{"compound": "WAsBr", "space_group": "P3m1", "method": "DFT-PBEsol", "N(E) within ~0.4 eV of EF [states/eV per atom]": 0.447}
{"compound": "hexagonal WReS2Se2", "space_group": "P-6m2", "method": "PBE+D3(BJ)", "volume per atom [Å^3/atom]": 18.1}
{"compound": "SiSn", "space_group": "P63mc", "system": "+0.5% biaxial strain in the (0001) plane", "method": "CHGNet 0.3.0 (machine-learned potential)", "frequency of the lowest Γ-point optical mode (negative values denote imaginary frequencies) [cm⁻¹]": 61.31}
{"compound": "B1 AgBr", "system": "+0.5% biaxial strain in the (111) plane", "method": "GFN1-xTB (tight binding)", "remark": "doubtful", "hole effective mass (harmonic mean over directions) [m_0]": 0.699, "measured": "unstrained AgBr (Fm-3m): hole mass = 0.79 m_e (single crystal, polaron mass; one of two values from band anisotropy, cyclotron resonance)"}
{"compound": "SnHgSe2", "space_group": "P-4m2", "method": "MS2", "formation energy per atom [eV per atom]": -0.09}
{"compound": "orthorhombic La2Ti2O7", "space_group": "Cmc2_1", "system": "-0.5% biaxial strain in the (010) plane", "method": "DFT-PBEsol", "volume per atom [Å^3/atom]": 12.4, "measured": "unstrained La2Ti2O7 (P21): volume = 12.65 Å³/atom (diffraction)"}
{"compound": "tantalum tin sulfide TaSnS4", "system": "2D sheet, +0.75% uniaxial strain in its plane, at right angles to a shortest lattice vector", "method": "DFT-PBEsol", "N(E) within ~0.2 eV of EF [states/eV per atom]": 0.417, "strain energy [meV/atom]": 0.420, "uniaxial stress (tension positive) [N/m]": 0.519}
{"compound": "TaN", "space_group": "I41md", "system": "+2% biaxial strain in the (001) plane", "method": "DFT (r2SCAN)", "unit-cell edge length a [Å]": 2.964, "lattice parameter c [Å]": 10.16, "density ρ [g cm⁻³]": 14.50, "average nearest-neighbor distance [Å]": 2.254, "d_min(N–first shell) [Å]": 2.254, "longest N–neighbour distance in the first coordination sphere [Å]": 2.265, "measured": "unstrained TaN (ε, hexagonal, P-62m): density = 14.3 g/cm³"}
{"compound": "HfTiO4", "space_group": "P-3m1", "method": "DFT (r2SCAN)", "calculated electronic band gap [eV]": 3.94, "measured": "HfTiO4 (orthorhombic, Pbcn): optical gap = 3.42 eV (film, annealed, indirect allowed transition, XPS Hf:Ti 0.38:0.62, optical absorption)"}
{"compound": "monoclinic MgPt3N3F3", "space_group": "Pm", "system": "-1% biaxial strain in the (001) plane", "method": "DFT (LDA)", "N(E) within ~0.2 eV of EF [states/eV per atom]": 0.309, "strain energy [meV/atom]": 3.355, "average in-plane normal stress (+ tensile, − compressive) [GPa]": -4.121}
{"compound": "TeO2", "system": "2D sheet", "method": "DFT-PBE", "remark": "doubtful", "conduction-band effective mass [m_0]": 0.61}
{"compound": "half-Heusler ZrNiSn", "space_group": "F-43m", "method": "revPBE", "frequency of the lowest Γ-point optical mode (negative values denote imaginary frequencies) [cm⁻¹]": 187.3}
{"compound": "diamond-cubic Ge", "space_group": "Fd-3m", "method": "DFT (r2SCAN)", "volume per atom [Å^3/atom]": 22.9, "measured": "volume = 22.63 Å³/atom (298 K, diffraction)"}
{"compound": "monoclinic Al8Se5S3", "space_group": "Pm", "system": "+0.8% biaxial strain in the (001) plane", "method": "PET-OMat-S+D3(BJ) (machine-learned potential)", "strain energy [meV/atom]": 1.079, "average in-plane normal stress (+ tensile, − compressive) [GPa]": 0.906}
{"compound": "wurtzite CdSe", "space_group": "P63mc", "system": "at 2 GPa", "method": "r2SCAN0", "calculated electronic band gap [eV]": 2.78, "measured": "CdSe (P63mc) at ambient pressure: band gap = 1.7 eV (300 K)"}
{"compound": "tetragonal Zr2CN", "space_group": "P4/mmm", "system": "+3% biaxial strain in the (100) plane", "method": "DFT-PBE", "remark": "without LO-TO splitting", "top zone-centre optical mode [cm⁻¹]": 485}
{"compound": "tetragonal lanthanum yttrium aluminum oxide LaYAl2O6", "space_group": "I-42m", "method": "HSE06@PBE", "calculated electronic band gap [eV]": 5.46}
{"compound": "orthorhombic PbSi3C4", "space_group": "Amm2", "system": "Amm2 order", "method": "DFT-PBEsol", "volume per atom [Å^3/atom]": 12.1}
{"compound": "Cs4BiTaF12", "space_group": "P-3m1", "system": "-3% uniaxial strain along [1-100]", "method": "HSE06@PBE", "calculated minimum direct energy gap [eV]": 4.595}
{"compound": "monoclinic BiPN2Cl4", "space_group": "Cm", "method": "HSE06@PBE", "calculated electronic band gap [eV]": 2.14}
{"compound": "monoclinic Hf3ZrS7Se", "space_group": "Cm", "method": "PBE+D3(BJ)", "hole effective mass (harmonic mean over directions) [m_0]": 0.317}
{"compound": "orthorhombic AsTaO4", "space_group": "Cmmm", "system": "at 4.5 GPa", "method": "RPBE", "conduction-band effective mass [m_0]": 0.31}
{"compound": "trigonal magnesium cadmium zinc sulfide MgCdZn2S4", "space_group": "P3m1", "method": "PBEsol+D3(BJ)", "remark": "doubtful: it includes the strain energy of another functional's geometry", "formation energy per atom [eV per atom]": -0.94}
{"compound": "orthorhombic ZnSiO3", "space_group": "Ibam", "system": "+0.75% uniaxial strain along [100]", "method": "DFT-PBEsol", "longest Si–neighbour distance in the first coordination sphere [Å]": 1.631, "mean strain normal to the load axis [%]": -0.314}